HSE06 run on rhombohedral TiCd2GeO6 (space group R-3, rhombohedral) finished: theoretical smallest direct gap = 4.05 eV, density = 6.91 g/cm3, energy relative to competing phases = 78 meV per atom
HSE06 run on cubic BaI2 (barium iodide) (space group Fm-3m, cubic) finished: theoretical smallest direct gap = 4.48 eV
r²SCANh run on defect chalcopyrite zinc gallium selenide (space group I-4, tetragonal) finished: theoretical smallest direct gap = 2.62 eV, density = 5.12 g/cm3, energy relative to competing phases = -27 meV per atom [observed: band gap 2.2 eV (defect chalcopyrite, 298 K, approximate), density 5.21 g/cm³ (defect chalcopyrite, structure type marked uncertain)]
HSE06 run on tetragonal NiNaK2F6 (space group I4/mmm, tetragonal) finished: theoretical smallest direct gap = 3.13 eV
HSE06 run on orthorhombic CuLi2N (space group Pnma, orthorhombic) finished: theoretical smallest direct gap = 0.74 eV
r²SCAN+U run on monoclinic PdMnLa2O6 (space group P21/c, monoclinic) finished: theoretical smallest direct gap = 0.82 eV
r²SCAN+rVV10 run on orthorhombic SnAu2Tl2S4 (space group Ibam, orthorhombic) finished: theoretical smallest direct gap = 1.57 eV
HSE06 run on monoclinic Al3Mg4Li3O10 (space group C2/m, monoclinic) finished: theoretical smallest direct gap = 7.55 eV
HSE06 run on Tl2PbHfSe4 (space group C2/c) finished: theoretical smallest direct gap = 2.03 eV
HSE06 run on cubic SrZrO3 (space group Pm-3m) finished: theoretical smallest direct gap = 5.28 eV, density = 5.32 g/cm3, energy relative to competing phases = 47 meV per atom [observed: density 5.48 g/cm³ (cubic perovskite, pycnometry)]
HSEsol run on hexagonal LaHTe (space group P63/mmc, hexagonal) finished: theoretical smallest direct gap = 2.55 eV, density = 6.72 g/cm3, energy relative to competing phases = 18 meV per atom
r²SCAN+U run on monoclinic WMnNdO6 (space group P21, monoclinic) (remark: 4f levels left out) finished: theoretical smallest direct gap = 1.44 eV
HSE06 run on Ba2CuAlS4 (space group Fddd) finished: theoretical smallest direct gap = 3.29 eV, density = 4.14 g/cm3, energy relative to competing phases = 46 meV per atom
r²SCANh run on trigonal AlMgLiF6 (space group P312, trigonal) finished: theoretical smallest direct gap = 10.10 eV, density = 3.28 g/cm3, energy relative to competing phases = 10 meV per atom
r2SCAN run on rhombohedral Na2PdCl6 (sodium hexachloropalladate(IV)) (space group R-3, rhombohedral) finished: theoretical smallest direct gap = 1.88 eV
r2SCAN run on cubic ordered Cs0.5K0.5SnF3 (space group Fm-3m, cubic) finished: theoretical smallest direct gap = 1.82 eV
HSE06 run on SrPb4Te5 (space group I4/mmm) finished: theoretical smallest direct gap = 1.45 eV
r²SCAN+U+rVV10 run on triclinic WVKCl6 (space group P1, triclinic) finished: theoretical smallest direct gap = 3.23 eV
HSE06 run on Mg2TiO4 (space group Imma) finished: theoretical smallest direct gap = 5.23 eV, density = 3.57 g/cm3, energy relative to competing phases = 25 meV per atom [observed: Mg2TiO4 (Fd-3m): density 3.53 g/cm³ (298 K)]
HSE06 run on tetragonal Cu2YBS4 (space group I-42m, tetragonal) finished: theoretical smallest direct gap = 0.87 eV, density = 4.48 g/cm3, energy relative to competing phases = 54 meV per atom
HSE06 run on cubic SnMgLiNa (space group F-43m, cubic) finished: theoretical smallest direct gap = 1.33 eV
PBEsol run on ZnBe2N2 (space group I4/mmm) finished: theoretical smallest direct gap = 2.86 eV
HSE06 run on RbZn4As3 (space group P-6m2) finished: theoretical smallest direct gap = 0.37 eV [observed: RbZn4As3 (P4/mmm): band gap 0.58 eV (polycrystal, Arrhenius fit of intrinsic resistivity above 595 K)]
HSEsol run on cesium silver antimony chloride double perovskite (space group Fm-3m, cubic) finished: theoretical smallest direct gap = 3.18 eV, theoretical band gap including spin-orbit coupling = 2.01 eV, density = 3.96 g/cm3, energy relative to competing phases = -5 meV per atom